At the PBE level, a 2D sheet of Hf3Se5Te shows an electron affinity (EA) of 4.87 eV. According to LDA, B2NAs (P-6m2) (on the lattice of B2NP) has a computed minimum direct band gap of 0.331 eV. According to GW (G0W0 from PBE), InGa3N4 (P-4m2) has a computed minimum direct band gap of 1.606 eV. In experiments on In0.25Ga0.75N (alloy, wurtzite, P63mc), the band gap is 2.71 eV (film, spectroscopic ellipsometry). According to PBEsol, Ca2ZrTiO6 (I4/m, tetragonal) (remark: doubtful) has a m_e* of 0.92 m_0. According to PBE, PdRu3GeSi3 (Pm, monoclinic) has a density of states within about 0.2 eV of the Fermi energy of 0.487 states/eV per atom. At the PBE level, Au (Im-3m) shows an E_Hill of 55.23 GPa and a Poisson's ratio ν_H in the Hill approximation of 0.431. In the lab, Au (Fm-3m) shows a Young's modulus of 78 GPa (isotropic). In the lab, Au (fcc, Fm-3m) shows a Poisson's ratio of 0.44. According to BLYP, C54-TiSi2 has a volume of 15.1 Å3/atom. When it is measured, the volume is 14.14 Å³/atom (diffraction). At the LDA level, PdCoB2 (Pmn21) shows a density of states within about 0.2 eV of the Fermi energy of 0.453 states/eV per atom. At the GW (G0W0 from PBE) level, Sc5GaN6 (P2/m, monoclinic) shows a computed energy gap of 1.19 eV. According to PBEsol, TiTaAlC (P6_3mc, hexagonal) has a volume of 13.8 Å3/atom. At the PBE level, c-BN (external pressure of 1.5 GPa) shows a cell length a of 3.621 Å, a volumetric mass density of 3.473 g/cm³, an average nearest-neighbor distance ⟨d_NN⟩ of 1.568 Å, a minimum first-shell distance around N of 1.568 Å, a longest N–X distance (X = first-shell neighbor) of 1.568 Å and a dilatation ΔV/V of -0.399 %. When BN (F-43m) at ambient pressure is measured, a = 3.615 Å (diffraction). When BN (cubic, zincblende, F-43m) at ambient pressure is measured, the density is 3.48 g/cm³ (theoretical density). At the HSE06@PBE level, GaAlO3 (R3c) (-3% biaxial strain in the (0001) plane) shows a computed energy gap of 5.77 eV. When GaAlO3 (alloy, R-3c) is measured, the band gap is 6.45 eV (film, XPS energy-loss onset).